Simulation summary

Al substituting for Hg in Cd2Hg2ZnS5 [F222] (1 in 6) was studied in MACE-MPA-0+D3(BJ) (machine-learned potential), where its energy of substitution equals -1.87 eV.

Experiment gives Ca2Sb2O7 (Imma) a = 7.304, b = 10.225, c = 7.461 Å (298 K, powder X-ray diffraction, on the paper's own axes). Within DFT-r2SCAN, Ca2Sb2O7 [Imma] is found to have a unit cell dimension a of 7.314 Å, a lattice parameter b of 10.23 Å and a c-axis lattice parameter of 7.479 Å.